Simulation summary

hexagonal YHBrI in P6₃mc, +2% uniaxial deformation along [0001], cell otherwise fixed by PET-OMAD-S+D3(BJ) (machine-learned potential) => min. optical phonon freq. at Γ (imag. as negative) 20.41 cm^-1
tetragonal zircon BiVO4 in I41/amd by SCAN+rVV10 => mean atomic volume 14.2 Å^3/atom; vs experiment: volume = 14.63 Å³/atom (diffraction)
rhombohedral Al₂Ga₃P₃Sb₂ in R3m by r²SCAN+rVV10 => mean atomic volume 23.5 Å^3/atom
stannite Ag2CdGeSe4 in I-42m by DFT (r2SCAN) (remark: doubtful: the gap is so narrow that the bands may be inverted) => electron effective mass m* 0.06 m_e
orthorhombic Al₄IrPdLa₂ in Amm2 by HSE12+SOC => calculated band gap 0.00 eV
orthorhombic WTa₃ in Immm by AM05 => density of states N(E) averaged over approximately EF ± 0.2 eV 0.927 states/eV per atom, ⟨vF⟩ 5.164 10⁵ m/s
CuAl2 in Cmcm, on the lattice of RhAl2 by HSE12s => calculated band gap 0.00 eV; vs experiment: unstrained CuAl2 (CuAl2 type, I4/mcm): band gap = 0 eV (a metal, no gap)
hexagonal boron nitride, -2.4% (0001) biaxial strain by DFT-LDA => E_strain 39.60 meV atom⁻¹, average of the two in-plane principal stresses (tension taken as positive) -31.29 GPa
tetragonal Al₄AsSb₃ in P-4m2, uniaxially strained by +2% along [100] by DFT (PBEsol) => min. optical phonon freq. at Γ (imag. as negative) 55.92 cm^-1, average κL at 300 K 26.26 W/(m·K), κ_lat ⊥ c at 300 K 28.65 W/(m·K), c-axis component of the lattice thermal conductivity tensor at 300 K 21.49 W/(m·K), average lattice thermal conductivity of the isotopically pure crystal at 300 K 26.70 W/(m·K)
Cd2GeSiSb4 in I-4 by SOGGA => mean atomic volume 30.1 Å^3/atom
orthorhombic PdNi₅Ti₂ in C222 by DFT (PBEsol) (remark: doubtful: it relaxed to a cell whose proportions differ from the given one's by over 8%) => mean atomic volume 11.9 Å^3/atom
tetragonal CdRhHf₄ in P4/mmm by DFT-LDA => mean atomic volume 19.1 Å^3/atom
tetragonal Cu₂AuHf₃ in P4/mmm by DFT (r2SCAN) => calculated band gap 0.00 eV
cubic Rb₃OI in Pm-3m by SevenNet-0 (machine-learned potential) (remark: without LO-TO splitting) => maximum zone-center phonon frequency (no LO-TO splitting) 151 cm^-1
3R-molybdenum diselenide, uniaxially strained by -2% along [11-20] by rVV10 => min. optical phonon freq. at Γ (imag. as negative) 157.9 cm^-1
tetragonal Cr₈Mo in I4/mmm by DFT (PBEsol) => bulk modulus 278 GPa
monoclinic SnCoNa₂O₄ in P2/m by hybrid DFT (HSE06) => largest local spin magnetic moment μ_spin 2.698 μB
rhombohedral dimolybdenum carbide in R-3m by PET-OMAD-S (machine-learned potential) => mean atomic volume 12.1 Å^3/atom
monoclinic Zn₂Sn₂Se₃Te in C2 by DFT (r2SCAN) (remark: doubtful: it relaxed to a cell whose proportions differ from the given one's by over 8%) => formation energy from the elements -0.45 eV per atom
CaAl2Ga4 in I4/mmm by rVV10 => density of states N(E) averaged over approximately EF ± 0.2 eV 0.408 states/eV per atom
ZrTaRh2 in P4/mmm by LDA (VWN) => calculated band gap 0.00 eV
rhombohedral Al₄InP₃As₂ in R3m by DFT (r2SCAN) (remark: without LO-TO splitting) => maximum zone-center phonon frequency (no LO-TO splitting) 464 cm^-1
tetragonal AuYP₂ in I-4m2, lattice fixed to that of YNiP₂ by SOGGA11 => ab-plane ρ × λ 25.18 10⁻¹⁶ Ω m², ρλ product along [001] 34.14 10⁻¹⁶ Ω m²
TaWMoN3 in R3 by DFT (r2SCAN) => formation energy from the elements -0.64 eV per atom